First-principles data

crystal & symmetry & functional & theoretical band gap [eV] & experimental value \\
\hline
gold copper silicide (AuCuSi) & F$\bar{4}$3m, No. 216 & GGA-PBEsol & 0.00 & - \\
ordered In$_{0.75}$Ga$_{0.25}$P & P$\bar{4}$3m, No. 215 & DD-RSH-CAM & 1.54 & In0.75Ga0.25P (P63mc): band gap 1.6 eV (nanostructure, 10 K, photoluminescence assigned to band-to-band emission) \\